Within r²SCAN, Ge2OsS2 in #14 is found to have a volume of 17.2 Å3/atom.
Ir3PdP (iridium palladium phosphide) in #129 was studied in r²SCAN, where its volume equals 14.4 Å3/atom.
When Na3AuS2 (R-3c) is measured, the volume is 23.31 Å³/atom (diffraction). Within r²SCAN, Na3AuS2 (sodium gold sulfide) in #72 is found to have a volume of 22.8 Å3/atom.
Ba2CdB6O12 in #148 was studied in r²SCAN, where its volume equals 12.2 Å3/atom.
Within r²SCAN, CaRh4As3 (calcium rhodium arsenide) in #123 is found to have a volume of 16.9 Å3/atom.
Li2NiGe (lithium nickel germanide) in #194 was studied in r²SCAN, where its volume equals 14.7 Å3/atom.
Within r2SCAN+U, CrTiCl2F4 in #15 is found to have a volume of 19.9 Å3/atom.
La2RhAu intermetallic in #38 was studied in r²SCAN, where its volume equals 25.7 Å3/atom.
Sr2MnReO6 (strontium manganese rhenium oxide) in #139 was studied in GGA-PBE, where its volume equals 12.5 Å3/atom.
Within GGA-PBE, CsK2As (cesium potassium arsenide) in #123 is found to have a volume of 77.2 Å3/atom.
Ti2SeS2 in #71 was studied in r²SCAN, where its volume equals 18.5 Å3/atom.
Within LAK, KMgP in P63/mmc is found to have a volume of 27.2 Å3/atom.
EuRe2B6 (europium rhenium boride) in #71 was studied in GGA-PBE, where its volume equals 10.3 Å3/atom.
In the lab, RbAu3Se2 (P-3m1) shows a volume of 28.17 Å³/atom (diffraction). RbAu3Se2 in P-3m1 was studied in r2SCAN+rVV10, where its volume equals 27.9 Å3/atom.
When Ca5Ga2As6 (Pbam) is measured, the volume is 23.90 Å³/atom (diffraction). Ca5Ga2As6 (calcium gallium arsenide) in #55 was studied in r²SCAN, where its volume equals 23.9 Å3/atom.
In the lab, NiAsS (P213) shows a volume of 15.34 Å³/atom (diffraction). Within GGA-PBE, NiAsS in P213 is found to have a volume of 15.5 Å3/atom.
PrIr2O6 (praseodymium iridium oxide) in #162 was studied in GGA-PBE, where its volume equals 13.7 Å3/atom.
ZrRuAs in P-62m was studied in r²SCAN, where its volume equals 16.4 Å3/atom.
Within GGA-PBE, Li5OBr3 in #123 is found to have a volume of 16.6 Å3/atom.
Within rev-vdW-DF2, Tl2TaNb2S6 in R32 is found to have a volume of 21.6 Å3/atom.
LiSbS2 in #12 was studied in r²SCAN, where its volume equals 22.5 Å3/atom.
Within r²SCAN, AgTaTe3 (silver tantalum telluride) in #63 is found to have a volume of 26.2 Å3/atom.
Within HSE06, MoSi2N4 in #187 is found to have a volume of 11.9 Å3/atom.
Within r2SCAN+U, V5Si2O13 in #1 is found to have a volume of 10.5 Å3/atom.
RbMgBe3F9 (rubidium magnesium beryllium fluoride) in #146 was studied in r²SCAN, where its volume equals 14.8 Å3/atom.
Within r²SCAN, Sc2Co2Pb intermetallic in #127 (spin-paired calculation) is found to have a volume of 17.2 Å3/atom.
SrPdGe (strontium palladium germanide) in #62 was studied in r²SCAN, where its volume equals 21.9 Å3/atom.
Within r²SCAN, KMgNiF7 (potassium magnesium nickel fluoride) in #12 is found to have a volume of 12.3 Å3/atom.
Within r2SCAN+rVV10, LiFeTiO4 in Imma is found to have a volume of 10.4 Å3/atom.
YPtSi (yttrium platinum silicide) in #194 was studied in r²SCAN, where its volume equals 20.0 Å3/atom.
SmZn3N3 (samarium zinc nitride) in #160 was studied in r²SCAN, where its volume equals 12.7 Å3/atom.
In the lab, TlInTe2 (I4/mcm) shows a volume of 32.28 Å³/atom (diffraction). Within r²SCAN, tetragonal thallium indium ditelluride is found to have a volume of 34.1 Å3/atom.